Simulation summary

Task: estimate the LDA result for ZnPbSTe [R3m] (remark: doubtful: it relaxed to a cell whose proportions differ from the given one's by over 8%).
Answer: modulus of rigidity (Hill average) 23.27 GPa, aggregate Young's modulus Y (VRH) 62.44 GPa, C11 97.36 GPa, C12 51.45 GPa, C13 53.67 GPa and C33 81.87 GPa

Q: What does LDA give for Na3SbSe3 [P213] (remark: doubtful: it includes the strain energy of another functional's geometry)?
A: The formation energy from the elements is -0.80 eV per atom.

Q: What does PBE give for Ba2CoMoO6 [Fm-3m] (external pressure of 4.5 GPa)?
A: The electronic density of states near the Fermi level (within about 0.2 eV) is 0.446 states/eV per atom, the near-E_F spin polarization is -99.72 % and the largest single-site spin moment (m_max) is 2.590 μB.
In the lab, Ba2CoMoO6 (Fm-3m) at ambient pressure shows an ordered moment of 2 μB (for Co, 4 K, neutron diffraction).

Task: estimate the PBEsol result for La2O2Se [P-3m1] (+0.5% biaxial strain in the (10-10) plane).
Answer: c lattice constant 7.129 Å, calculated density 6.385 g/cm^3, mean nearest-neighbour distance 2.537 Å, distance from selenium to the closest atom in its first coordination shell 3.105 Å, largest Se–ligand distance in the first coordination shell 3.114 Å and out-of-plane strain ε_⊥ for the (10-10) orientation -0.445 %
In the lab, unstrained La2O2Se (P-3m1) shows a = 4.07, c = 7.124 Å (diffraction).

Task: estimate the MACE-MPA-0 (machine-learned potential) result for Ba2Bi2O5 [P21/c].
Answer: volume per atom 20.2 A^3/atom

Q: What does PBEsol give for C40 tantalum disilicide [P6422] (+3% [1-100] uniaxial strain)?
A: The volume per atom is 14.6 A^3/atom.
In experiments on unstrained TaSi2 (P6422), the volume is 14.47 Å³/atom (diffraction).

Task: estimate the r2SCAN result for MnPbSTe [R3m] (remark: not the ground state).
Answer: net spin moment 1.25 μB per atom

Q: What does PBEsol give for ordered In0.5Ga0.5N [P3m1] (remark: without LO-TO splitting)?
A: The top zone-centre optical mode is 646 cm^-1.